orthorhombic HfTaN3 (Cmcm), wavelength: 633, thickness: 10 | r2SCAN meta-GGA | share of sunlight that a flat surface absorbs 67 % | transmittance of daylight through a film 10 nm thick 51 % | width of the hyperbolic range of photon energy 0.00 eV | contrast of the reflectance between polarisations at 633 nm 6 points
tetragonal Tl3SnF5 (I4cm) | DFT (PBE) | net moment 0.0 μB/atom
orthorhombic BaSiH2 (Pnma) | HSE06 hybrid DFT | theoretical least direct gap 0.37 eV
cubic Cs3La3Sb4 (I-43d) | HSE06 hybrid DFT | theoretical least direct gap 1.39 eV
double perovskite Sr2MgMoO6 (I4/m) | DFT (PBE) | theoretical least direct gap 2.23 eV; vs observed: band gap = 2.7 eV (powder, diffuse reflectance)
tetragonal KYBe4N4 (I4/mcm) | r²SCAN+rVV10 | density 3.12 g/cm³ | energy above competing phases 59 meV/atom | cohesive energy 5.20 eV/atom
tetragonal Gd2Pt2BiSb (P-4m2) | r2SCAN meta-GGA | theoretical band gap 0.0 eV
trigonal Na2ThF6 (P321) | PBE0 | theoretical least direct gap 9.89 eV | density 5.41 g/cm³ | energy above competing phases -25 meV/atom
trigonal NaRhSe2 (P-3m1) | r2SCAN meta-GGA | density 5.77 g/cm³ | cohesive energy 3.75 eV/atom
orthorhombic Ta2IrB3 (Cmcm) | DFT (PBE) | volume 11 Å³/atom
orthorhombic GdC4 (Immm) | r2SCAN meta-GGA (remark: the magnetic order is undecided) | largest atomic moment 6.94 μB | magnetisation 0.00 T | size of the spin polarisation at Fermi level 0.0 % | lead of parallel spins over the best other order -1 meV per magnetic atom
orthorhombic Nb3B8 (Fmmm) | DFT (PBE) | bulk modulus 254 GPa
ScNiGa (Pnma) | DFT (PBE) | bulk modulus 109 GPa
orthorhombic TaVO5 (Cmcm), temperature: 1200 | PET-MAD corrected by r²SCAN | mean linear thermal expansion from 300 K to 1200 K in dynamics under a potential corrected by DFT -2.8 10⁻⁶/K | largest less least expansion among the cell's axes, from 300 K to 1200 K, in dynamics under a potential corrected by DFT 5.7 10⁻⁶/K | size of the mean linear thermal expansion from 300 to 1200 K 2.8 10⁻⁶/K
rhombohedral Hf2TiNi9 (R-3m) | r2SCAN meta-GGA | density 10.59 g/cm³ | energy above competing phases 16 meV/atom | cohesive energy 5.41 eV/atom | states at Fermi level 0.27 per eV per atom
buetschliite-type K2Mn(SeO3)2 | DFT (PBE) | density 3.62 g/cm³ | cohesive energy 3.99 eV/atom